Computed values

With PET-OMAD-S (machine-learned potential), we obtain for ZrTiPt₂Si₂ (zirconium titanium platinum silicide) (space group P4̄m2) ((001) plane strained biaxially by -4.5%, remaining dimensions unchanged) (remark: without LO-TO splitting) a highest-frequency Γ mode without LO–TO splitting of 394 1/cm.
With DFT-HSE06, we obtain for Sn₇Ge₆Si₃ (space group Pm) a formation enthalpy of 0.10 eV/atom.
Calculations on 3R-MoS₂ (strained +2.4% in shear between [11̄00] and [0001]) with HSE06+D3 yield an average nearest-neighbor distance of 2.380 angstrom, a minimum first-shell distance around S of 2.380 angstrom and a largest S–ligand distance in the first coordination shell of 2.382 angstrom.
Experiment gives RuSi (phase not stated) a formation enthalpy of -67 kJ/mol, or -0.347 eV/atom (298 K). With DFT-PBEsol, we obtain for RuSi (ruthenium silicide) (space group Cmcm) a formation enthalpy of -0.13 eV/atom.
Measurements on unstrained Ga2O3 (beta, monoclinic, C2/m) find a band gap of 4.6 eV (powder, 300 K, diffuse reflectance). Calculations on Ga2O3 (space group R-3) (on the lattice of Al2O3) with DFT-HSE06 yield a calculated band gap of 5.96 eV.
Calculations on NbCu intermetallic (space group P4/mmm) with AM05+SOC yield an average DOS within approximately ±0.2 eV of the Fermi level of 0.847 states/eV per atom.
Calculations on Sr2PdGe (space group Amm2) with SCAN+rVV10 yield an average DOS within approximately ±0.2 eV of the Fermi level of 0.524 states/eV per atom and a Fermi-surface average of v_F of 3.885 10⁵ m/s.
Calculations on CoAg₃Zn₄ intermetallic (space group P4/mmm) with SevenNet-l3i5 (machine-learned potential) yield a Hill shear modulus of 15.89 GPa, a Hill-averaged Young's modulus of 45.34 GPa, a C11 of 121.6 GPa, a C12 of 92.93 GPa, a C13 of 96.85 GPa and a C33 of 110.9 GPa.
With DFT-HSE06, we obtain for In₂Ga₂AsP₂Sb (space group P2) ((100)-plane biaxial strain: -1%) a calculated minimum direct band gap of 0.683 eV.
Calculations on SrSiF₆ (space group R3̄) with DD-RSH-CAM yield a calculated minimum direct band gap of 15.13 eV.
Calculations on Ba2CdCaSe4 (space group P2/m) with SevenNet-l3i5 (machine-learned potential) (remark: without LO-TO splitting) yield a highest-frequency Γ mode without LO–TO splitting of 180 1/cm.
With HISS, we obtain for Hf₂GaAl₃ intermetallic (space group R3̄m) a V/N of 16.9 Å³/atom.
With DFT-PBEsol, we obtain for Mg2EuAs2 (space group P-3m1) (remark: doubtful) an average DOS within approximately ±0.2 eV of the Fermi level of 1.104 states/eV per atom.
Experiment gives YB2 (P6/mmm) a volume of 12.12 Å³/atom (diffraction). With DFT-PBEsol, we obtain for AlB2-type YB2 (space group P6/mmm) a V/N of 11.8 Å³/atom.
With DFT-HSE06, we obtain for BaCuSb (barium copper antimonide) (space group P6̄m2) a calculated minimum direct band gap of 1.221 eV.
With DFT-HSE06, we obtain for TaNbCu₃Ru₃ intermetallic (space group P4mm) an average DOS within approximately ±0.2 eV of the Fermi level of 0.412 states/eV per atom.